SevenNet-l3i5 (machine-learned potential) predicts that orthorhombic TiCoNi<sub>2</sub>Al<sub>2</sub> in Amm2 (remark: doubtful: it relaxed to a cell whose proportions differ from the given one's by over 8%; without LO-TO splitting) has a maximum zone-center phonon frequency (no LO-TO splitting) of 336 cm⁻¹.

DFT (PBEsol) gives rhombohedral CsNaF<sub>2</sub> in R-3m a C<sub>33</sub> of 53.51 GPa, a C<sub>44</sub> of 17.56 GPa, a Poisson's ratio ν<sub>H</sub> in the Hill approximation of 0.298, an isotropic aggregate V<sub>P</sub> of 3.372 km s⁻¹, a polycrystalline transverse sound velocity of 1.810 km s⁻¹ and a θ<sub>D</sub> from the mean sound velocity of 225.8 K.

DFT (PBEsol) gives In at the Sn position (site 2 of 2) in orthorhombic Ag<sub>3</sub>Cu<sub>3</sub>Sn<sub>2</sub> in Pmm2 (12.5% In-doped) (remark: doubtful) a density of states N(E) averaged over approximately E<sub>F</sub> ± 0.4 eV of 0.265 states/eV per atom.

DFT (r2SCAN) predicts that a (110)-oriented surface of zinc-blende SiGe (H-terminated 3.9 Å slab) has a surface formation energy with respect to the bulk and H<sub>2</sub> molecules of 0.230 J/m².

DFT (PBEsol) gives P substituting for C (3-fold site) in MoSiC2 in P63mc (25% P) an a-axis length of 3.148 angstrom, a unit-cell parameter c of 11.92 angstrom, an average nearest-neighbor distance at the 3-coordinate dopant site of 2.210 angstrom and a change in cell volume per atom of 11.28 %.

DFT (LDA) predicts that MnP-type PdGe in Pnma has an atomic volume of 15.6 Å3/atom. Experimentally, PdGe (Pnma) has a volume of 15.75 Å³/atom (diffraction).

DFT (PBEsol) gives costibite (CoSbS) a density of states N(E) averaged over approximately E<sub>F</sub> ± 0.4 eV of 0.260 states/eV per atom.

PET-OMAD-S (machine-learned potential) gives a (010)-oriented surface of monoclinic HfTi<sub>3</sub>N<sub>4</sub> in C2/m (7.6 Å thick) a surface formation energy of 2.94 J/m².

DFT (PBE) predicts that P at the N position in rhombohedral Mn<sub>3</sub>SnN in R-3m (1 of 6 replaced) has a density of states N(E) averaged over approximately E<sub>F</sub> ± 0.4 eV of 0.677 states/eV per atom, a total spin magnetic moment of the cell of 0.000 μB and a maximum atom-resolved spin moment of 2.354 μB.

SevenNet-0 (machine-learned potential) gives triclinic ZrW<sub>3</sub>O<sub>8</sub> in P1 (remark: doubtful: it relaxed to a cell whose proportions differ from the given one's by over 8%) a modulus of rigidity (Hill average) of 45.23 GPa, an isotropic Young's modulus in the Voigt–Reuss–Hill (VRH) scheme of 124.5 GPa, a highest Gamma-point phonon wavenumber of the calculated cell of 569.4 cm⁻¹, a Poisson's ratio ν<sub>H</sub> in the Hill approximation of 0.376, an isotropic aggregate V<sub>P</sub> of 5.044 km s⁻¹ and a polycrystalline transverse sound velocity of 2.247 km s⁻¹.

HSE06@PBE predicts that a (11-20)-oriented surface of trigonal InAlPAs in P3m1 (10.3 Å thick) has a valence band maximum below the vacuum level of 5.59 eV.

DFT (r2SCAN) predicts that a neutral vacancy on the Sn sublattice in a sheet of Sn<sub>2</sub>ZrPtS<sub>4</sub>Se<sub>4</sub> (36-atom supercell, referenced to the pure elements) has an E<sub>f</sub> of 3.62 eV.

DFT (PBEsol) predicts that a neutral vacancy on the Si sublattice (site 6 of 6) in monoclinic GeC<sub>3</sub>Si<sub>6</sub> in Cm (periodic cell with 30 atoms) has a density of states N(E) averaged over approximately E<sub>F</sub> ± 0.4 eV of 0.179 states/eV per atom.

DFT (PBE) predicts that Si at the Al position in tetragonal InAlP<sub>2</sub> in P-4m2 (1 of 8 replaced) has an a-axis length of 4.032 angstrom, a unit-cell parameter c of 5.751 angstrom, an average nearest-neighbor distance at the 4-coordinate dopant site of 2.329 angstrom and a change in cell volume per atom of -0.201 %.

PET-MAD-S 1.6 (machine-learned potential) predicts that trigonal Pb<sub>2</sub>SnSSe<sub>2</sub> in P3m1 has an enthalpy of formation of -0.59 eV atom⁻¹.

DFT (LDA) gives trigonal Ga<sub>5</sub>Al<sub>3</sub>N<sub>3</sub>Sb<sub>3</sub>As<sub>2</sub> in P3m1 an atomic volume of 19.4 Å3/atom.

rSCAN gives the (110) surface of CsCl-type LiAg in Pm-3m (11.2 Å film) a density of states N(E) averaged over approximately E<sub>F</sub> ± 0.2 eV of 0.295 states/eV per atom.

HSE06@PBE predicts that a (001)-oriented surface of rock-salt CaO (14.3 Å thick) has a valence band maximum below the vacuum level of 5.33 eV.

DFT (PBE) gives Lu2Co5RuB4 in Cmmm (remark: doubtful: it includes the strain energy of another functional's geometry) an excess enthalpy over a mechanical mixture of P6/mmm LuCo<sub>3</sub>B<sub>2</sub> and P6/mmm LuRu<sub>3</sub>B<sub>2</sub> of 14.93 meV/atom.

PET-MAD-S 1.6 (machine-learned potential) predicts that a neutral Ta antisite on the Mo site (14-fold site) in orthorhombic Ta<sub>3</sub>WMo<sub>2</sub> in Amm2 (36-atom supercell, referenced to the pure elements) has an E<sub>f</sub> of -0.14 eV.

SevenNet-l3i5+D3(BJ) (machine-learned potential) gives cubic Rb<sub>2</sub>NaScF<sub>6</sub> in Fm-3m an enthalpy of formation of -3.44 eV atom⁻¹.

DFT (PBE) gives Pb at the Ga position in trigonal In<sub>2</sub>GaAlP<sub>4</sub> in P3m1 (1 of 4 replaced) (remark: doubtful: the moment doesn't fit the electron count, so bands are partly filled on this k-mesh) a calculated energy gap between occupied and unoccupied states of 0.000 eV.

DFT (LDA) gives the (11-20) surface of AgInSn in P3m1 (8.4 Å film) a WF of 4.23 eV.

DFT (LDA) predicts that In substituting for Mn in beta-Mn2V2O7 in C2/m (1 in 6) (remark: not the ground state) has a total spin magnetic moment of the cell of 26 μB and a maximum atom-resolved spin moment of 4.500 μB.